Ir3Au (space group P4/mmm) by OFR2 => density of states within about 0.2 eV of the Fermi level 0.797 states/eV per atom, mean Fermi velocity 5.293 10⁵ m/s, energy relative to the I4/mmm structure -137.8 meV/atom
Nb3CrAl2B2 (space group P3m1) by DFT-LDA => density of states within about 0.2 eV of the Fermi level 0.442 states/eV per atom
Sc6RuTe2 (space group P-62m), -2.25% uniaxial strain along [1-100], other dimensions held by rSCAN (remark: doubtful: the cells may differ in a second way, such as a distortion that only some of them made, so their differences needn't come from the stated change) => density of states within about 0.2 eV of the Fermi level 0.911 states/eV per atom
MgTaCo2 (space group Fm-3m) by N12 => density of states within about 0.2 eV of the Fermi level 0.658 states/eV per atom, mean Fermi velocity 3.048 10⁵ m/s, spin polarisation near the Fermi level 39.04 %, largest spin moment on one atom 0.489 μB
D019 Fe3Ge (space group P63/mmc) by r²SCAN => density of states within about 0.2 eV of the Fermi level 0.529 states/eV per atom, spin polarisation near the Fermi level -24.73 %, largest spin moment on one atom 2.633 μB; vs measured: ordered moment 2 μB (hexagonal kagome, Mn3Sn type, for Fe)
GdNi4Ga2Al (space group R-3m) by GGA-PBEsol => density of states within about 0.2 eV of the Fermi level 0.551 states/eV per atom, spin polarisation near the Fermi level -5.75 %, largest spin moment on one atom 6.997 μB
Y5NiS4 (space group I4/m) by DFT-LDA => density of states within about 0.2 eV of the Fermi level 0.593 states/eV per atom
Ti2Co3NiSiGe3 (space group P1) by r²SCAN => density of states within about 0.2 eV of the Fermi level 0.699 states/eV per atom